Calculated properties

GGA-PBEsol run on zinc-blende ZnSe (space group F-43m), -0.8% uniaxial strain along [001] finished: ρ_calc = 5.382 g/cc, average nearest-neighbor distance = 2.437 Å, shortest bond length from Zn to its first coordination sphere = 2.437 Å, largest Zn–ligand distance in the first coordination shell = 2.437 Å, mean ε_trans = 0.302 % [measured: unstrained ZnSe (zincblende, F-43m): density 5.27 g/cm³]
GGA-PBEsol run on NiAs-type NiTe (space group P6_3/mmc) finished: ρ_calc = 8.741 g/cc, average nearest-neighbor distance = 2.612 Å, a = 3.972 Å, c = 5.181 Å, mean Te-site bond distance (CN = 6) = 2.634 Å [measured: density 8.08 g/cm³ (NiAs type, powder, pycnometry), a = 3.98 Å (hP4)]
GGA-PBEsol run on Ruddlesden-Popper Ba2ZrO4 (space group I4/mmm) finished: ρ_calc = 6.152 g/cc, average nearest-neighbor distance = 2.238 Å, a = 4.173 Å, c = 13.32 Å, mean Zr-site bond distance (CN = 6) = 2.095 Å [measured: a = 4.205, c = 13.587 Å (diffraction)]
GGA-PBEsol run on wurtzite BeTe (space group P6_3mc) finished: ρ_calc = 5.137 g/cc, average nearest-neighbor distance = 2.427 Å, a = 3.953 Å, c = 6.528 Å, mean Be-site bond distance (CN = 4) = 2.430 Å [measured: BeTe (zincblende, F-43m): density 5.09 g/cm³ (calculated density)]
GGA-PBEsol run on L12 Pd3Pt finished: ρ_calc = 14.61 g/cc, average nearest-neighbor distance = 2.744 Å, a = 3.881 Å, avg. distance from Pd to its 12 NNs = 2.744 Å, avg. distance from Pt to its 12 NNs = 2.744 Å
GGA-PBEsol run on defect chalcopyrite ZnGa2Se4 (space group I-4) finished: ρ_calc = 5.252 g/cc, average nearest-neighbor distance = 2.427 Å, a = 5.505 Å, c = 10.87 Å, mean Se-site bond distance (CN = 3) = 2.433 Å [measured: density 5.21 g/cm³ (defect chalcopyrite, structure assignment uncertain), a = 5.496, c = 10.99 Å (thiogallate)]
GGA-PBEsol run on ordered Si0.875Ge0.125 (space group P-43m) finished: ρ_calc = 2.750 g/cc, average nearest-neighbor distance = 2.359 Å, a = 5.458 Å, avg. distance from Ge to its 4 NNs = 2.388 Å, avg. distance from Si to its 4 NNs = 2.360 Å
GGA-PBEsol run on ZrRu3 (space group Pm-3m) finished: ρ_calc = 10.95 g/cc, average nearest-neighbor distance = 2.766 Å, a = 3.911 Å, mean Ru-site bond distance (CN = 12) = 2.766 Å
GGA-PBEsol run on Hf3MoN4 (space group P-6m2) finished: ρ_calc = 12.99 g/cc, average nearest-neighbor distance = 2.212 Å, a = 3.055 Å, c = 10.87 Å, mean Hf-site bond distance (CN = 6) = 2.240 Å
GGA-PBEsol run on Ba2RuTaO6 (space group Fm-3m) finished: ρ_calc = 8.311 g/cc, average nearest-neighbor distance = 2.167 Å, a = 8.050 Å, mean Ru-site bond distance (CN = 6) = 2.032 Å
GGA-PBEsol run on ordered Sr0.5Ca1.5ZnN2 (space group Amm2) finished: ρ_calc = 3.969 g/cc, average nearest-neighbor distance = 2.056 Å, a = 5.132 Å, b-axis lattice constant = 5.141 Å, c = 12.52 Å, avg. distance from Ca to its 5 NNs = 2.538 Å
GGA-PBEsol run on TiNbCN (space group P4/mmm) finished: ρ_calc = 6.790 g/cc, average nearest-neighbor distance = 2.168 Å, a = 3.067 Å, c = 4.336 Å, mean Nb-site bond distance (CN = 6) = 2.169 Å